* IrCo3Ag [R3m]: PBEsol cell volume per atom 12.6 Å^3/atom
* CsNa2SbSe4 [I-42m], -0.8% [100] uniaxial strain: MACE-MPA-0 (machine-learned potential) elastic strain energy 0.167 meV atom⁻¹, stress along the uniaxial loading direction (positive for tension) -0.188 GPa
* Ti2MoGe2Si4 [C222]: HSE06 calculated energy band gap 0.00 eV
* TiMoCN [R3m]: PET-MAD-S 1.6 (machine-learned potential) elastic constant C44 165.3 GPa, νH 0.301, longitudinal wave speed cL in a polycrystal 7.976 km s⁻¹, shear sound speed (polycrystalline) 4.259 km s⁻¹, ΘD (elastic) 657.0 K
* ScRhSnAl4 [P4/mmm]: HSE06 elastic constant C33 207.3 GPa, elastic constant C44 36.62 GPa, νH 0.283, longitudinal wave speed cL in a polycrystal 5.933 km s⁻¹, shear sound speed (polycrystalline) 3.265 km s⁻¹, ΘD (elastic) 414.9 K
* HfVSi4C6 [Cm]: r2SCAN cell volume per atom 11.5 Å^3/atom
* Co2In2SnSb [R3m]: PBEsol lowest Γ-point phonon frequency excluding acoustic modes (imaginary reported as negative) 78.92 1/cm
* half-Heusler TiNiPb: LDA (VWN) calculated energy band gap 0.34 eV
* Cr4AgZnS8 [F-43m]: PBEsol+DMFT max. long-lived d moment (PM state) 3.073 μ_B, max. instantaneous d moment 3.305 μ_B
* NaLiZnTe2 [P3m1], (0001)-plane biaxial strain: -1.5%: mTASK average electron effective mass 0.20 mₑ
* stannite Cu2ZnSiS4 [I-42m]: revTPSS calculated energy band gap 1.38 eV; vs experimental value: Cu2ZnSiS4 (orthorhombic wurtz-stannite, Pmn21): optical gap = 3.25 eV (optical band edge)
* Ti6CrCo5 [Cmmm]: r2SCAN longitudinal wave speed cL in a polycrystal 6.456 km s⁻¹, shear sound speed (polycrystalline) 3.603 km s⁻¹, ΘD (elastic) 504.1 K
* ScInGaTiO6 [R3]: PET-OMat-S (machine-learned potential) bulk modulus B0 160 GPa
* Ti3TeSe [Cmcm], in the V3TeSe lattice: rev-vdW-DF2 (remark: doubtful) DOS within ~0.2 eV of EF 0.649 states/eV per atom
* NiO [Fm-3m], spins alternating (111) planes: r2SCAN (remark: doubtful: it includes the strain energy of another functional's geometry) energy with respect to the ferromagnetically initialized state -196.4 meV per Ni atom
* Cr2Ru5Rh5 [P4mm], P4mm order with 62% unlike pairs: rVV10 (remark: doubtful: it includes the strain energy of another functional's geometry) formation enthalpy 0.07 eV per atom
* LaGaN2 [P3121]: HSE06 calculated energy band gap 3.82 eV
* Cr3Pt4 [I4/mmm]: PET-OMat-S (machine-learned potential) lowest Γ-point phonon frequency excluding acoustic modes (imaginary reported as negative) -52.22 1/cm
* ScAgTeSe [P2/m]: PBEsol formation enthalpy -0.91 eV per atom
* CrRuFeAl [F-43m]: PBEsol elastic constant C12 164.7 GPa, elastic constant C44 120.2 GPa, largest local spin magnetic moment μ_spin 1.084 μ_B, νH 0.290, longitudinal wave speed cL in a polycrystal 6.976 km s⁻¹, shear sound speed (polycrystalline) 3.796 km s⁻¹
* AgFe2SbTe4 [I-42m]: HSE06 (remark: not the ground state) cell volume per atom 33.5 Å^3/atom
* SrPd2GaP [I4mm]: PBEsol cell volume per atom 18.4 Å^3/atom
* LiGaSnSe4 [Ama2]: r2SCAN formation enthalpy -0.71 eV per atom
* Ta2Mn4GeSi [P4/mmm], in the V2Mn4GeSi lattice: PET-OMat-S (machine-learned potential) elastic constant C44 116.5 GPa, νH 0.318, longitudinal wave speed cL in a polycrystal 6.447 km s⁻¹, shear sound speed (polycrystalline) 3.329 km s⁻¹, ΘD (elastic) 487.3 K
* NbIr2Al3 [P4/mmm], in the NbNi2Al3 lattice: r2SCAN mean NN distance 2.555 Å, average Ir-site bond length (8 nearest neighbors) 2.520 Å
* MoPt2-type VNi2: r2SCAN d_max from V to its first coordination shell 2.508 Å
* YbAsO4 [I41/amd], -3% uniaxial strain along [001]: r2SCAN cell volume per atom 12.4 Å^3/atom; vs experimental value: unstrained YbAsO4 (I41/amd): volume = 12.64 Å³/atom (293 K, diffraction)
* rhombohedral Sb2Te3 [R-3m], strained +3.6% in shear between [11-20] and [1-100]: rev-vdW-DF2 elastic strain energy 3.603 meV atom⁻¹, shear stress 0.985 GPa
* SO2 [Aea2], at 6 GPa: r2SCAN+D3(BJ) cell volume per atom 13.4 Å^3/atom; vs experimental value: SO2 (Aea2) at ambient pressure: volume = 18.45 Å³/atom (143 K, diffraction)
* SrNiPb2 [Cmcm], under 3 GPa pressure: PBEsol DOS within ~0.2 eV of EF 0.569 states/eV per atom
* TiV3Mn4 [Fmmm]: PBEsol net spin moment 0.05 Bohr magnetons per atom
* ordered Mg0.5Zn0.5Se [P3m1]: PBEsol+D3 lowest Γ-point phonon frequency excluding acoustic modes (imaginary reported as negative) 39.76 1/cm